We ran r²SCAN on TiMn2ZnO6 (R3, #146) (+1.5% (0001) biaxial strain, out-of-plane dimension fixed) and found that its largest spin moment on one atom is 4.203 μB, its energy relative to the unstrained cell is 6.601 meV/atom and its mean in-plane stress, positive in tension is 6.749 GPa. When NbCrSrBaO6 (F-43m, #216) (ferromagnetic order) is calculated with WC, the largest spin moment on one atom is 2.879 μB. When BiOsBa2O6 (R-3, #148) is calculated with PBEsol+SOC, the largest spin moment on one atom is 1.733 μB and the largest orbital moment on one atom, in size is 0.142 μB. When Sn5Co4Fe (P4/mmm, #123) is calculated with GGA-PBEsol (remark: doubtful: two programs disagree under PBEsol), the largest spin moment on one atom is 1.155 μB. We ran WC on Eu2H3Cl (P-3m1, #164) and found that its largest spin moment on one atom is 6.804 μB. We ran r²SCAN on VBaNaF6 (P312, #149) (-0.5% isotropic strain within the (0001) plane) and found that its largest spin moment on one atom is 1.857 μB, its energy relative to the unstrained cell is 0.281 meV/atom and its mean in-plane stress, positive in tension is -0.348 GPa. We ran GGA-PBEsol on AlZn7Eu2 (P-4m2, #115) and found that its largest spin moment on one atom is 6.728 μB. When VTiO4 (I4_1md, #109) (uniaxial strain ε = -1% along [100]) is calculated with MGGAC, the largest spin moment on one atom is 1.037 μB. We ran HSE on NiOF3 (C2/m) (-0.8% uniaxial strain along [010]) (remark: doubtful: the run may have ended in a false, metastable or unconverged electronic or spin state) and found that its largest spin moment on one atom is 1.174 μB. We ran HSE on BaFeS2O8 (P-3m1) (+1.5% uniaxial strain along [0001], other dimensions held) and found that its largest spin moment on one atom is 3.655 μB, its energy relative to the unstrained cell is 0.772 meV/atom and its uniaxial stress, positive in tension is 1.122 GPa. We ran HSE on TiMnCl6 (R-3, #148) and found that its largest spin moment on one atom is 4.573 μB. When NaMoGa2F6 (Fm-3m) is calculated with mBJ, the largest spin moment on one atom is 2.606 μB. Experimentally, unstrained V5S8 (C2/m) has an ordered moment of 1.5 μB (for V, neutron diffraction). When V5S8 (C2/m) (+1.5% biaxial strain in the (100) plane) is calculated with r²SCAN, the largest spin moment on one atom is 1.980 μB, the energy relative to the unstrained cell is 3.898 meV/atom and the mean in-plane stress, positive in tension is 2.397 GPa. Experimentally, CoSr2Ge2O7 (P-421m) has an ordered moment of 2.81 μB (for Co, 2.5 K, neutron powder diffraction). When melilite-type CoSr2Ge2O7 is calculated with PBE+U, the largest spin moment on one atom is 2.690 μB. We ran PBEsol+SOC on PdCo2GeSi2 (P4/mmm, #123) (external pressure of 6 GPa) and found that its largest spin moment on one atom is 0.480 μB and its largest orbital moment on one atom, in size is 0.021 μB. When Gd3Al2Ge2 (Cmcm) is calculated with PBE+U, the largest spin moment on one atom is 7.020 μB. Measurements on NiF2 (tetragonal, P42/mnm) find an ordered moment of 2 μB (for Ni, 23 K). When PdF2-type NiF2 (tetrahedral spin order) is calculated with WC, the largest spin moment on one atom is 1.618 μB and the energy relative to the parallel start is -38.29 meV per Ni atom. As measured, unstrained RuLa2LiO6 (P21/c) has an ordered moment of 2.2 μB (powder, for Ru, neutron diffraction). We ran r²SCAN on double perovskite RuLa2LiO6 (+2.4% (001) biaxial strain, out-of-plane dimension fixed) and found that its largest spin moment on one atom is 2.035 μB, its median energy of the optical transitions is 6.536 eV, its energy relative to the unstrained cell is 9.353 meV/atom and its mean in-plane stress, positive in tension is 5.208 GPa. Measurements on Ce3Te4 (I-43d) find an ordered moment of 0.66 μB (for Ce, 1.5 K, neutron powder diffraction). When Ce3Te4 (I-43d, #220) is calculated with PBEsol+SOC, the largest spin moment on one atom is 1.025 μB and the largest orbital moment on one atom, in size is 1.049 μB. We ran mTASK on CuAg2F4 (Cmce, #64) (+1% isotropic strain within the (001) plane) and found that its largest spin moment on one atom is 0.746 μB. Experimentally, MnTlCl3 (phase not stated) has an ordered moment of 4.7 μB (for Mn, 77 K). When cubic MnTlCl3 is calculated with LDA (remark: doubtful: the result may have an error that comes from the set-up or the analysis), the largest spin moment on one atom is 4.172 μB. We ran HSE on CoTaBaO6 (P312, #149) and found that its largest spin moment on one atom is 1.797 μB. We ran LDA+U on CuSr2F6 (Cmce, #64) and found that its largest spin moment on one atom is 0.746 μB. We ran HSE on BaSc2FeO6 (R-3) and found that its largest spin moment on one atom is 2.040 μB.